| compound | symmetry | case | theory | remark | result | measured |
|---|---|---|---|---|---|---|
| Ga<sub>7</sub>NP<sub>3</sub>Bi<sub>3</sub> | R3m | - | PET-OMat-S (machine-learned potential) | - | wavenumber of the lowest-lying optical phonon at the Brillouin zone centre (negative if imaginary) 19.31 cm-1 | - |
| ZnHgTe<sub>2</sub> | P3m1 | (11-20) in-plane biaxial strain of -1.5% | SevenNet-l3i5 (machine-learned potential) | - | wavenumber of the lowest-lying optical phonon at the Brillouin zone centre (negative if imaginary) 17.50 cm-1 | - |
| W<sub>4</sub>VRu | P4/mmm | - | SevenNet-0 (machine-learned potential) | - | wavenumber of the lowest-lying optical phonon at the Brillouin zone centre (negative if imaginary) 62.29 cm-1 | - |
| FeIn | P6/mmm | - | r2SCAN meta-GGA | - | wavenumber of the lowest-lying optical phonon at the Brillouin zone centre (negative if imaginary) 56.11 cm-1 | - |
| Cd2Hg2SeS2Te | Pm | +2% uniaxial strain along [010], other dimensions held | SevenNet-l3i5 (machine-learned potential) | - | wavenumber of the lowest-lying optical phonon at the Brillouin zone centre (negative if imaginary) 19.33 cm-1 | - |
| tetragonal zircon bismuth vanadate | - | - | r2SCAN meta-GGA | - | wavenumber of the lowest-lying optical phonon at the Brillouin zone centre (negative if imaginary) 64.87 cm-1; direction-averaged optical dielectric constant 5.333; isotropically averaged refractive index n(λ → ∞) 2.309; optical anisotropy Δn (n<sub>e</sub> − n<sub>o</sub>) 0.320 | BiVO4 (phase not stated): refractive index = 2.45 (single crystal, at 670 nm, mean refractive index) |
| B20 ruthenium monosilicide | - | uniaxial [110] strain of -1% | SOGGA11 | - | wavenumber of the lowest-lying optical phonon at the Brillouin zone centre (negative if imaginary) 164.9 cm-1 | - |
| CoCuSn<sub>2</sub> | I-4m2 | - | HSE06 hybrid DFT | doubtful: the run may have ended in a false, metastable or unconverged electronic or spin state | wavenumber of the lowest-lying optical phonon at the Brillouin zone centre (negative if imaginary) 47.47 cm-1 | - |
| Mg3CdSTe3 | R3m | - | PET-OMat-S (machine-learned potential) | - | wavenumber of the lowest-lying optical phonon at the Brillouin zone centre (negative if imaginary) 45.36 cm-1 | - |
| Ni<sub>6</sub>SnSb | P-6m2 | - | SevenNet-l3i5 (machine-learned potential) | - | wavenumber of the lowest-lying optical phonon at the Brillouin zone centre (negative if imaginary) 87.05 cm-1 | - |
| TaAlRu<sub>4</sub> | F-43m | - | HSE06 hybrid DFT | - | wavenumber of the lowest-lying optical phonon at the Brillouin zone centre (negative if imaginary) -112.9 cm-1 | - |
| Y<sub>3</sub>PS<sub>2</sub> | Immm | - | HSE06 hybrid DFT | - | wavenumber of the lowest-lying optical phonon at the Brillouin zone centre (negative if imaginary) 117.5 cm-1 | - |
| GaAlSSe2 | Cc | -3% biaxial strain in the (001) plane | r2SCAN meta-GGA | - | wavenumber of the lowest-lying optical phonon at the Brillouin zone centre (negative if imaginary) 66.75 cm-1 | - |
| rock-salt lead selenide | - | +3.6% shear deformation between [001] and [110] | DFT-LDA | - | wavenumber of the lowest-lying optical phonon at the Brillouin zone centre (negative if imaginary) 24.52 cm-1 | - |
| SrCa3Ag | Pm-3m | - | PET-OMAD-S (machine-learned potential) | - | wavenumber of the lowest-lying optical phonon at the Brillouin zone centre (negative if imaginary) -32.96 cm-1 | - |
| VAu | P2<sub>1</sub>/m | - | PET-OMAD-S (machine-learned potential) | - | wavenumber of the lowest-lying optical phonon at the Brillouin zone centre (negative if imaginary) 39.50 cm-1 | - |
| Al2PAs | P3m1 | -2.4% biaxial strain in the (0001) plane | r2SCAN meta-GGA | - | wavenumber of the lowest-lying optical phonon at the Brillouin zone centre (negative if imaginary) 91.73 cm-1; directionally averaged lattice thermal conductivity κ<sub>L</sub> at 300 K 63.53 W/m·K; phonon thermal conductivity perpendicular to the c-axis at 300 K 69.09 W/m·K; phonon thermal conductivity along the c-axis at 300 K 52.42 W/m·K; orientation-averaged phonon thermal conductivity at 300 K for isotopically pure material 63.53 W/m·K | - |
| NiPt | R-3m | - | HSE06 hybrid DFT | - | wavenumber of the lowest-lying optical phonon at the Brillouin zone centre (negative if imaginary) 134.6 cm-1 | - |
| CaZnAl | F-43m | - | HSE06 hybrid DFT | - | wavenumber of the lowest-lying optical phonon at the Brillouin zone centre (negative if imaginary) 154.8 cm-1 | - |
| Zr<sub>4</sub>NiCu | Cmmm | - | MACE-MPA-0 (machine-learned potential) | - | wavenumber of the lowest-lying optical phonon at the Brillouin zone centre (negative if imaginary) 20.30 cm-1 | - |
| β-Si3N4 | P63/m | +1.5% biaxial strain in the (0001) plane | DFT (PBEsol) | - | wavenumber of the lowest-lying optical phonon at the Brillouin zone centre (negative if imaginary) 182.9 cm-1; directionally averaged lattice thermal conductivity κ<sub>L</sub> at 300 K 167.4 W/m·K; phonon thermal conductivity perpendicular to the c-axis at 300 K 119.0 W/m·K; phonon thermal conductivity along the c-axis at 300 K 264.1 W/m·K; orientation-averaged phonon thermal conductivity at 300 K for isotopically pure material 175.0 W/m·K | unstrained Si3N4 (P63/m): thermal conductivity = 20 W/(m K) (ceramic, 300 to 1260 K, hot-pressed, mean over range), thermal conductivity = 69 W/(m K) (in the basal plane, 300 K); unstrained Si3N4 (β, P63/m): thermal conductivity = 180 W/(m K) (single crystal, along c, single grain within a sintered ceramic, thermoreflectance microscopy) |
| α-lithium boron nitride | - | - | DFT (PBEsol) | - | wavenumber of the lowest-lying optical phonon at the Brillouin zone centre (negative if imaginary) 121.5 cm-1 | - |
| NaBeP | P4/nmm | - | DFT (PBEsol) | - | wavenumber of the lowest-lying optical phonon at the Brillouin zone centre (negative if imaginary) 155.3 cm-1; direction-averaged optical dielectric constant 7.565; isotropically averaged refractive index n(λ → ∞) 2.751 | - |
| Co2AlSi2 | P-3m1 | +1% biaxial strain in the (0001) plane | r2SCAN meta-GGA | - | wavenumber of the lowest-lying optical phonon at the Brillouin zone centre (negative if imaginary) 213.0 cm-1 | - |